Simulation summary

## Mg5AgAuZn5 (space group Pm), -1.5% biaxial strain in the (010) plane
DFT-PBE results
remark: doubtful: the average over energy may be far from the value at the Fermi level itself, and can even change the other way
near-Fermi-level density of states (DOS, window half-width ≈ 0.4 eV): 0.337 states/eV per atom

## TaWN2 (space group Pmm2), -1.5% biaxial strain in the (001) plane
DFT-PBE results
near-Fermi-level density of states (DOS, window half-width ≈ 0.4 eV): 0.395 states/eV per atom
strain energy per atom: 12.07 meV per atom
average in-plane normal stress (+ tensile, − compressive): -12.26 GPa

## Zr2VSnSe8 (space group P-3m1)
vdW-DF-cx results
near-Fermi-level density of states (DOS, window half-width ≈ 0.4 eV): 0.339 states/eV per atom
spin polarization near the Fermi level: 55.93 %
largest atomic spin magnetic moment: 1.379 μB

## Be2Cr (space group P63/mmc)
RPBE results
remark: doubtful
near-Fermi-level density of states (DOS, window half-width ≈ 0.4 eV): 0.378 states/eV per atom

## SnZnS2 (space group P4mm), at 2 GPa
DFT-PBE results
remark: doubtful
near-Fermi-level density of states (DOS, window half-width ≈ 0.4 eV): 0.192 states/eV per atom

## NbAs2 (niobium diarsenide) (space group Pa-3)
DFT-PBEsol results
near-Fermi-level density of states (DOS, window half-width ≈ 0.4 eV): 1.171 states/eV per atom
ΔE relative to C2/m: 776.8 meV per atom

## ZrNb3O8 (space group Cm)
DFT-PBEsol results
near-Fermi-level density of states (DOS, window half-width ≈ 0.4 eV): 0.408 states/eV per atom

## Sc2PtCdZn2 (space group Amm2), +3.6% shear strain between [100] and [010]
DFT-PBEsol results
near-Fermi-level density of states (DOS, window half-width ≈ 0.4 eV): 0.743 states/eV per atom
strain energy per atom: 3.440 meV per atom
shear stress τ: 1.834 GPa

## ZrTi9Ge6 (space group Amm2)
DFT-PBEsol results
near-Fermi-level density of states (DOS, window half-width ≈ 0.4 eV): 0.718 states/eV per atom

## ordered W0.75Mo0.25Ge0.25Si1.75 (space group Pmm2), +1.5% shear strain between [001] and [010]
DFT-r2SCAN results
near-Fermi-level density of states (DOS, window half-width ≈ 0.4 eV): 0.109 states/eV per atom
strain energy per atom: 2.007 meV per atom
shear stress τ: 3.153 GPa

## Fe7Sn4 (space group P-6m2)
DFT-r2SCAN results
near-Fermi-level density of states (DOS, window half-width ≈ 0.4 eV): 0.655 states/eV per atom
spin polarization near the Fermi level: -58.55 %
largest atomic spin magnetic moment: 2.821 μB

## MgMn4S6 (space group R-3), -1.2% biaxial strain in the (0001) plane
DFT-PBEsol results
near-Fermi-level density of states (DOS, window half-width ≈ 0.4 eV): 0.567 states/eV per atom
spin polarization near the Fermi level: -1.22 %
largest atomic spin magnetic moment: 2.996 μB
strain energy per atom: 1.579 meV per atom
average in-plane normal stress (+ tensile, − compressive): -1.405 GPa

## TiMoN2 (space group P3m1), -4.5% biaxial strain in the (10-10) plane, other dimensions held
DFT-PBEsol results
near-Fermi-level density of states (DOS, window half-width ≈ 0.4 eV): 0.378 states/eV per atom
strain energy per atom: 118.5 meV per atom
average in-plane normal stress (+ tensile, − compressive): -47.62 GPa

## NbW3S4Se4 (space group Pm), +0.75% uniaxial strain along [010]
DFT-PBE results
near-Fermi-level density of states (DOS, window half-width ≈ 0.4 eV): 0.240 states/eV per atom

## Zr6CB5 (space group C2/m), on the lattice of Zr6CN5
DFT-PBE results
near-Fermi-level density of states (DOS, window half-width ≈ 0.4 eV): 0.431 states/eV per atom

## Ni3B (space group Pnma)
DFT (LDA) results
near-Fermi-level density of states (DOS, window half-width ≈ 0.4 eV): 0.879 states/eV per atom

## MgCuO2 (space group P3m1), P3m1 order with 38% unlike pairs
DFT (LDA) results
near-Fermi-level density of states (DOS, window half-width ≈ 0.4 eV): 0.538 states/eV per atom
largest atomic spin magnetic moment: 0.039 μB

## KCoF3 (space group P4/mmm), -3% uniaxial strain along [100]
DFT-PBEsol results
near-Fermi-level density of states (DOS, window half-width ≈ 0.4 eV): 0.672 states/eV per atom
largest atomic spin magnetic moment: 2.630 μB
strain energy per atom: 3.740 meV per atom
uniaxial tensile stress (negative in compression): -3.182 GPa
observed: unstrained KCoF3 (P4/mmm): ordered moment 3.33 μB (powder, for Co, neutron diffraction)

## NbMo2ReS8 (space group P-6m2)
DFT-PBEsol results
near-Fermi-level density of states (DOS, window half-width ≈ 0.4 eV): 0.403 states/eV per atom
largest atomic spin magnetic moment: 0.000 μB

## Sn6C5 (space group C2/m)
DFT (LDA) results
near-Fermi-level density of states (DOS, window half-width ≈ 0.4 eV): 0.296 states/eV per atom

## TiVMo2N4 (space group P-6m2), +1.5% shear strain between [11-20] and [0001]
DFT-PBEsol results
near-Fermi-level density of states (DOS, window half-width ≈ 0.4 eV): 0.377 states/eV per atom
strain energy per atom: 1.372 meV per atom
shear stress τ: 3.141 GPa

## Sc3C2F (space group P-3m1), P3m1 order with 17% unlike pairs
DFT-PBEsol results
near-Fermi-level density of states (DOS, window half-width ≈ 0.4 eV): 0.516 states/eV per atom
energy measured from that of the P-3m1 ordering with an unlike-pair fraction of 33%: 306.7 meV per atom

## TaNb5N6 (space group P-6m2), -1.2% biaxial strain in the (0001) plane
PW91 results
near-Fermi-level density of states (DOS, window half-width ≈ 0.4 eV): 0.193 states/eV per atom

## Pb3P2As4Cl4 (space group P3m1), at 4 GPa
rSCAN results
remark: doubtful
near-Fermi-level density of states (DOS, window half-width ≈ 0.4 eV): 0.167 states/eV per atom